DFT results

Task: estimate the rev-vdW-DF2 result for AlBSb2 [Pmma] (at 1.5 GPa).
Answer: atomic volume 21.4 Å³ per atom

Task: estimate the DFT (LDA) result for Ta2Nb2AsBi3 [C2] (+1% biaxial strain in the (001) plane).
Answer: atomic volume 21.0 Å³ per atom

Q: What does DFT-PBE give for orthorhombic SnIn2CuAu4 [Pmm2]?
A: The atomic volume is 20.7 Å³ per atom.

Task: estimate the DFT-PBEsol result for YSc2InN4 [I-4m2] (+1.5% biaxial strain in the (001) plane).
Answer: atomic volume 12.6 Å³ per atom

Q: What does DFT-PBEsol give for LuInGa2O6 [R3]?
A: The atomic volume is 11.3 Å³ per atom.

Q: What does SevenNet-0 (machine-learned potential) give for trigonal Pb5SiC2 [P3m1] (-0.75% biaxial strain in the (0001) plane)?
A: The atomic volume is 24.0 Å³ per atom.

Q: What does DFT (LDA) give for Sn2TeS [P4/mmm]?
A: The atomic volume is 27.1 Å³ per atom.

Q: What does PET-MAD-S 1.6 (machine-learned potential) give for trigonal PbSi5Ge6 [P3m1]?
A: The atomic volume is 22.9 Å³ per atom.

Task: estimate the GFN1-xTB (tight binding) result for rhombohedral Bi3Se4 [R-3m] (+1.6% uniaxial strain along [1-100]).
Answer: atomic volume 26.0 Å³ per atom
As measured, unstrained Bi3Se4 (R-3m) has a volume of 29.67 Å³/atom (diffraction).

Task: estimate the SevenNet-l3i5 (machine-learned potential) result for RhPt [R-3m] (-1.5% biaxial strain in the (10-10) plane).
Answer: atomic volume 14.8 Å³ per atom

Task: estimate the SCAN result for cubic LiF (lithium fluoride) [Fm-3m].
Answer: atomic volume 8.1 Å³ per atom
In the lab, it shows a volume of 8.17 Å³/atom (diffraction).

Task: estimate the DFT-PBEsol result for WCo [P-6m2].
Answer: atomic volume 13.1 Å³ per atom

Q: What does DFT-PBEsol give for orthorhombic NbTiO4 [Cmmm] (at 4 GPa)?
A: The atomic volume is 10.8 Å³ per atom.

Task: estimate the DFT (LDA) result for tetragonal Ni2BaAs2 (+2.25% biaxial strain in the (001) plane).
Answer: atomic volume 18.9 Å³ per atom

Task: estimate the DFT (r2SCAN) result for hexagonal AlNbTiC [P-6m2] (-0.8% biaxial strain in the (0001) plane).
Answer: atomic volume 14.0 Å³ per atom

Q: What does PET-OMAD-S (machine-learned potential) give for orthorhombic V2Nb5C3N4 [Imm2] (-2.4% biaxial strain in the (001) plane)?
A: The atomic volume is 9.9 Å³ per atom.

Q: What does DFT-PBE give for rhombohedral HfSiO4 (hafnium(IV) silicate) [R-3m]?
A: The atomic volume is 22.7 Å³ per atom.
When HfSiO4 (I41/amd) is measured, the volume is 10.73 Å³/atom (diffraction).

Task: estimate the MACE-MPA-0 (machine-learned potential) result for tetragonal Al2In2Na3K [P-4m2] (+0.5% uniaxial strain along [110]).
Answer: atomic volume 25.3 Å³ per atom

Task: estimate the MACE-MPA-0 (machine-learned potential) result for orthorhombic CoPdGe2 [Pmm2].
Answer: atomic volume 14.4 Å³ per atom

Task: estimate the PET-MAD-S 1.6 (machine-learned potential) result for orthorhombic Mo5Nb [Cmmm] (-1% biaxial strain in the (001) plane).
Answer: atomic volume 15.9 Å³ per atom

Q: What does PET-OMat-S (machine-learned potential) give for hexagonal SnTi2 [P63/mmc] (at 5 GPa)?
A: The atomic volume is 17.7 Å³ per atom.
Experimentally, SnTi2 (P63/mmc) at ambient pressure has a volume of 17.81 Å³/atom (diffraction).

Task: estimate the MACE-MPA-0 (machine-learned potential) result for rhombohedral bismuth iron oxide [R3c] (+1% biaxial strain in the (0001) plane).
Answer: atomic volume 13.3 Å³ per atom
Measurements on unstrained BiFeO3 (R3c) find a volume of 12.47 Å³/atom (295 K, diffraction).

Task: estimate the DFT-PBEsol result for BaSrZr2O6 [Amm2].
Answer: atomic volume 14.3 Å³ per atom

Q: What does PET-OMat-S (machine-learned potential) give for monoclinic Pt7TiSi5Ge3 [Pm] (+1.5% uniaxial strain along [100])?
A: The atomic volume is 16.1 Å³ per atom.

Q: What does PET-OMat-S (machine-learned potential) give for trigonal Ga3NP2 [P3m1]?
A: The atomic volume is 17.7 Å³ per atom.

Q: What does DFT-PBEsol give for cubic Ru2SrPbO6 [Fm-3m]?
A: The atomic volume is 12.0 Å³ per atom.

Q: What does DFT-PBEsol give for rhombohedral AuPt [R-3m] (-1.6% biaxial strain in the (0001) plane)?
A: The atomic volume is 15.9 Å³ per atom.

Q: What does DFT-PBE give for rhombohedral PbSnGe2 [R3m]?
A: The atomic volume is 31.9 Å³ per atom.

Q: What does PET-OMat-S (machine-learned potential) give for trigonal AlGaBN3 [P3m1]?
A: The atomic volume is 9.5 Å³ per atom.

Task: estimate the DFT-PBEsol result for HfO2 [Pa-3].
Answer: atomic volume 11.2 Å³ per atom
Experiment gives HfO2 (P21/c) a volume of 11.53 Å³/atom (diffraction).

Task: estimate the PBE+U result for orthorhombic Sn3Cd8Eu2Sr [Pnnm].
Answer: atomic volume 27.3 Å³ per atom

Q: What does DFT-PBEsol give for In2Ga2AlAs5 [F222] (Imm2 order with 0% unlike pairs)?
A: The atomic volume is 24.9 Å³ per atom.